Calculated properties

Li1 O7 Rb3 V2 [C2221] was studied in PBE+U, where its net spin moment equals 0.0 μB per atom.

Within DFT (r2SCAN), H3 K1 V1 [Pm-3m] is found to have a net spin moment of 0.0 μB per atom.

Within PBE+U, F1 Mn3 Na1 O6 [R-3] is found to have a net spin moment of 0.8 μB per atom.

CoNi6Cu [P4/mmm] (+1.6% uniaxial strain along [001], other dimensions held) was studied in optB88-vdW, where its net spin moment equals 0.6 μB per atom.

Within DFT (PBEsol), ordered FeSe0.75Te0.25 [Pmm2] (remark: doubtful) is found to have a net spin moment of 0.8 μB per atom.

Within AM05, Cu2 Mg1 O4 Ti1 [P-6m2] (remark: doubtful) is found to have a net spin moment of 0.0 μB per atom.

Within PW91, Fe1 Mn1 O6 Sr2 [P4/mmm] (+0.8% isotropic strain within the (100) plane) is found to have a net spin moment of 0.7 μB per atom.

Within rev-vdW-DF2, Al1 Bi2 Co1 O6 [Pmm2] (-2.4% isotropic strain within the (001) plane) (remark: not the ground state) is found to have a net spin moment of 0.4 μB per atom.

Within DFT (r2SCAN), O8 Ru1 V3 [Pmmm] (remark: doubtful) is found to have a net spin moment of 0.1 μB per atom.

Au1 Ni3 [Pmmm] was studied in revTPSS, where its net spin moment equals 0.4 μB per atom. When Ni0.75Au0.25 (alloy, Fm-3m) is measured, the saturation moment per atom is 0.32 μB (quenched solid solution, from saturation magnetisation extrapolated to 0 K).

Within DFT (PBEsol), Cl3 La2 Mn2 N3 [P-6m2] is found to have a net spin moment of 0.7 μB per atom.

Within DFT (r2SCAN), PdNi3 [Cmmm] (+1% uniaxial strain along [001]) is found to have a net spin moment of 0.7 μB per atom. When unstrained Ni0.75Pd0.25 (alloy, Fm-3m) is measured, the saturation moment per atom is 0.59 μB.

Within DFT (PBE), As2 Co1 Mn1 [Pmn21] (external pressure of 4 GPa) is found to have a net spin moment of 0.3 μB per atom.

Within WC, Ni2 Pd1 Pt1 [C2/m] (-3% isotropic strain within the (001) plane) is found to have a net spin moment of 0.5 μB per atom.

Cd2 Mn1 S3 [Imm2] (+0.75% axial strain in the [010] direction) was studied in DFT (PBEsol), where its net spin moment equals 0.8 μB per atom.

Within RPBE, La1 Mn1 O3 [Pm-3m] is found to have a net spin moment of 0.7 μB per atom.

L10 IrMn [P4/mmm] (+1.2% isotropic strain within the (110) plane) was studied in DFT (PBE), where its net spin moment equals 0.0 μB per atom.

Ba2MnIn2O6 [I4/mmm] was studied in DFT (r2SCAN), where its net spin moment equals 0.4 μB per atom.

Within DFT-LDA, Cr1 Hf1 N3 Ta1 [P3m1] (with the lattice vectors of HfTiTaN3) is found to have a net spin moment of 0.3 μB per atom.

Within WC, Co2 Ni1 Pt1 [C2/m] is found to have a net spin moment of 1.1 μB per atom.

Within DFT-LDA, Be12 V1 [I4/mmm] (biaxially strained by +1% in the (001) plane, cell otherwise fixed) is found to have a net spin moment of 0.0 μB per atom.

Na2 Ni1 O6 [R-3] was studied in DFT (PBE), where its net spin moment equals 0.1 μB per atom.

Within DFT (PBE), Cu3 Ni1 [R-3m] is found to have a net spin moment of 0.0 μB per atom.

Within DFT (r2SCAN), Ca1 Fe2 Ge2 O8 [P-3] is found to have a net spin moment of 0.0 μB per atom.